First-principles data

Compound	Space group	Case	Method	Remark	Result	measured
Cr4ZnC2P	P-6m2	cadmium on the zinc site, substituted fraction x = 1/4	r²SCAN	-	lattice constant a 2.965 Å; lattice parameter c 11.85 Å; ⟨d⟩ from the doped site to its 12 NNs 2.890 Å; per-atom volume change ΔV/V0 6.146 %	-
ordered Cd0.5Zn0.5S0.75Se0.25	Amm2	iodine on the sulfur site (site 2 of 2), substituted fraction x = 1/12	LDA	doubtful: it includes the strain energy of another functional's geometry	ΔE_sub 1.51 eV	-
SrTcO3	C2/m	(100) surface, 12.2 Å thin film	MACE-MPA-0 (machine-learned potential)	-	γ_surf 0.58 J/m²	-
Mg3Ir2ZnSi2	P3m1	neutral Mg-on-Ir antisite (site 2 of 2), 32-atom cell	HSE06	-	DOS near EF (about ±0.4 eV) 0.158 states/eV per atom	-
Ti3FeRh2	P4/mmm	(101) surface, 8.4 Å film	HSE06	doubtful: it includes the strain energy of another functional's geometry	γ_surf 2.62 J/m²	-
double perovskite Sr2InReO6	-	-	r²SCAN	-	net magnetic moment μ 0.20 μB per atom	-
Ca4S3	R-3m	(10-11) surface, 6.8 Å thin film	HSE06	doubtful	DOS near EF (about ±0.2 eV) 0.277 states/eV per atom	-
LaNi4B	P6/mmm	carbon on the boron site, substituted fraction x = 1/6	PBEsol	-	DOS near EF (about ±0.4 eV) 0.580 states/eV per atom	-
K2N2Cl	-	(010) film, about 8 Å thick (on the ordered crystal's own axes), with Cs for the outermost K	PBEsol	-	work function φ 1.13 eV	-
V8Au	I4/mmm	(100) surface, 13.3 Å thin film	HSE06	doubtful: it includes the strain energy of another functional's geometry	γ_surf 2.98 J/m²	-
Pd12AuSn3	P4/mmm	cobalt on the palladium site (site 2 of 5), substituted fraction x = 1/24	r²SCAN	-	ΔE_sub 0.91 eV	-
Ca3Ag8Ga	Cm	neutral Ag vacancy (site 2 of 4), 36-atom cell	r2SCAN+SOC	-	DOS near EF (about ±0.4 eV) 0.396 states/eV per atom	-
In5AsSb4	Cm	(010) surface, 6.8 Å film	PBEsol	-	ionization potential 4.67 eV	-
ordered InP0.5Sb0.5	Cm	(010) surface, 6.6 Å thin film	PET-OMat-S (machine-learned potential)	-	γ_surf 0.43 J/m²	-
TaWMo3N5	P3m1	neutral Ta-on-W antisite, 40-atom cell, from the pure elements	PBEsol	-	E_f -2.06 eV	-
Ca2PbI6	P-31m	sheet, 3-layer slab	HSE06+D3	-	ionization potential 6.94 eV	-
BeZnSn2As4	I-4	(100) surface, 11.4 Å thin film	HISS+SOC	-	ionization potential 5.34 eV	-
Cs2NbClI5	I4mm	neutral I vacancy (site 2 of 2), 36-atom cell	PBEsol	-	DOS near EF (about ±0.4 eV) 0.765 states/eV per atom	-
VCr7Fe	Fmm2	-	r²SCAN	-	calculated Eg 0.00 eV	-
indium bismuthide (InBi)	P2/m	-	PBEsol	-	volume per atom 28.5 Å3/atom	InBi (P4/nmm): volume 29.88 Å³/atom (diffraction)
Sc6Zn5Si	Cmmm	-	HSE06	-	formation energy per atom -0.46 eV per atom	-
Sr8Ag	I4/mmm	(001) surface, 4.4 Å thin film	HSE06	-	work function φ 2.56 eV	-
SrHgO2	R-3m	(11-20) surface, 11.5 Å thin film	vdW-DF-C09	-	conduction band minimum below the vacuum level 1.87 eV	-
PoSe	P4/mmm	-	PET-MAD-S 1.6 (machine-learned potential)	-	bulk elastic modulus 56 GPa	-
Sc3Rh2PdGa3	P31m	neutral antisite palladium on the scandium sublattice, cell size N_atoms = 27	r²SCAN	-	average displacement of first-nearest-neighbor atoms away from the defect site -0.071 Å; maximum host-atom displacement 0.491 Å	-
Hg2SiS4	I-42m	(101) surface, 5.0 Å thin film	PBEsol	-	calculated minimum direct band gap 2.350 eV	-
IrRh2CoAl4	R-3m	(11-20) surface, 8.3 Å film	PBEsol	-	DOS near EF (about ±0.2 eV) 0.635 states/eV per atom	-
La2CrAl3	P63/mmc	(10-10) surface, 4.9 Å thin film	PBEsol	-	calculated Eg 0.00 eV	-
CoAg2Al2	R3m	-	r²SCAN	-	net magnetic moment μ 0.32 μB per atom	-
Hf2CSi	P63/mmc	-	r²SCAN	-	lattice constant a 3.275 Å; lattice parameter c 13.31 Å	-
Co2NiAgAl4	C2/m	iridium on the cobalt site, substituted fraction x = 1/8	LDA	doubtful: it includes the strain energy of another functional's geometry	ΔE_sub -0.58 eV	-
CaZr3N4	P63/mmc	titanium on the zirconium site (site 2 of 2), substituted fraction x = 1/18	PET-OMAD-S (machine-learned potential)	-	ΔE_sub 0.57 eV	-